With r2SCAN+rVV10, we obtain for the (010) facet of Cd2ZnSe3 (Cc) a surface energy of 0.50 J/m2.

With DFT-r2SCAN, we obtain for Sc2OsZn (Fm-3m) a volume of 17.2 Å³/atom.

With HSE06+D3, we obtain for LaSbS3 (P2_1/c) a net magnetic moment of 0.00 μB/atom.

Calculations on Ba3Ga4O9 (P-1) with DFT-r2SCAN yield a net magnetic moment of 0.00 μB/atom.

Calculations on K2CrOF5 (Cmcm) with r2SCAN+U yield a volume of 15.0 Å³/atom.

Calculations on RhGa5 (I4/mcm) with DFT-r2SCAN yield a volume of 16.7 Å³/atom.

With Ziman's formula (on r2SCAN's electron-phonon coupling, with PBEsol's spin-orbit correction), we obtain for CrB-type HfAl a rise of the phonon-limited resistivity with temperature at 300 K in r2SCAN, with any correction for spin-orbit coupling of 0.358 % per K.

Calculations on LiNbO3-type ZnTiO3 (R3c) with DD-r2SCANH with spin-orbit coupling yield an excess of the least direct gap over the band gap by DD-r2SCANH of 0.08 eV.

With G0W0@r2SCAN (with r2SCAN's spin-orbit coupling added), we obtain for Ca3Sn2O7 (Cmc21) a calculated least direct gap by G0W0 with spin-orbit coupling of 5.13 eV and a calculated excess of the least direct gap over the band gap by G0W0 with spin-orbit coupling of 0.06 eV.

With HSE06 with spin-orbit coupling, we obtain for Ag2HgGeTe3Se (Cm) a calculated band gap of 0.35 eV.

Calculations on Y3O4Cl (Cmcm) with DFT-r2SCAN yield a bulk modulus of 111 GPa.

With r2SCAN+rVV10, we obtain for the (10-10) facet of RbSnP (P6_3mc) a surface energy of 0.54 J/m2.

Calculations on Y8P4S3 (C2/m) with r2SCAN with the coupling to phonons yield a Sommerfeld coefficient γ in r2SCAN, with any correction for spin-orbit coupling of 23.05 mJ/(mol K²).

With DFT-r2SCAN, we obtain for NiVF6 (R-3) a net magnetic moment of 0.00 μB/atom.

Calculations on YPt2Al2 (P4/nmm) with r2SCAN, with independent particles yield a film's extinction coefficient k at 365 nm of 1.78 and a film's refractive index n at 365 nm of 2.14.

With DFT-r2SCAN, we obtain for the (100) facet of Zn2Sn2As3N (C2) a surface energy of 0.69 J/m2.

With DFT-r2SCAN, we obtain for Cs2Mg5Ga3 (I4/mmm) a density of 3.38 g/cm³, an energy above competing phases of 42 meV/atom, a cohesive energy of 1.94 eV/atom and a states at Fermi level of 0.57 per eV per atom.

Calculations on LaNiCuSn2 (P4/nmm) with DFT-r2SCAN yield a density of 7.96 g/cm³, an energy above competing phases of -6 meV/atom, a cohesive energy of 4.36 eV/atom and a states at Fermi level of 0.42 per eV per atom.

With DFT-r2SCAN, we obtain for CuZn2AlTe4 (I-4) a formation energy of -0.49 eV/atom.

With r2SCAN with spin-orbit coupling, we obtain for BiInSe (Pnma) an inversion energy by r2SCAN (negative if inverted) of 0.81 eV.

Calculations on Cd4ZnS5 (R3m) with DFT-HSE06 yield a volume of 24.4 Å³/atom.

With DFT-r2SCAN, we obtain for Ag4Bi2O5 (Pnna) a Debye mean of the sound speeds of 1.62 km/s, a highest sound speed in any direction of 3.54 km/s, a lowest sound speed in any direction of 1.17 km/s, an acoustic impedance of a polycrystal of 23.7 MRayl and a least lattice thermal conductivity at 300 K by Cahill's model of 0.48 W/(m K).

Calculations on B19 MoIr with DFT-r2SCAN yield a formation energy of -0.34 eV/atom.

Experimentally, MoB2 (phase not stated) has a Young's modulus of 569 GPa. Calculations on β-MoB2 (R-3m) with DFT-r2SCAN yield a shear modulus of 237 GPa and a Young's modulus of 567 GPa.

With r2SCAN+rVV10, we obtain for chalcopyrite AgInTe2 a lattice thermal conductivity in its best direction at 300 K by the Boltzmann equation in r2SCAN of 1.69 W/(m K).

With r2SCAN+rVV10, we obtain for TbAg3Te3 (R-3) a volume of 27.1 Å³/atom.

Calculations on Li3YIn4 (Fmm2) with DFT-r2SCAN yield a net magnetic moment of 0.00 μB/atom.

Calculations on Y11Mg9Ni4 (Cmmm) with DFT-r2SCAN yield a shear modulus of 24 GPa and a Young's modulus of 62 GPa.

Experiment gives Ti3Al (P63/mmc) a volume of 16.72 Å³/atom (300 K, diffraction). Calculations on D019 Ti3Al with DFT-PBEsol yield a volume of 16.1 Å³/atom.

Calculations on Sc6MgRu5 (Immm) with DFT-r2SCAN yield a formation energy of -0.52 eV/atom.

Measurements on Rh7B3 (P63mc) find a density of 10.823 g/cm³ (X-ray). Calculations on Rh7B3 (P6_3mc) with DFT-r2SCAN yield a density of 10.77 g/cm³, an energy above competing phases of 18 meV/atom, a cohesive energy of 5.91 eV/atom and a states at Fermi level of 0.96 per eV per atom.

With DFT-r2SCAN, we obtain for HfCu4Cd (F-43m) a formation energy of -0.15 eV/atom.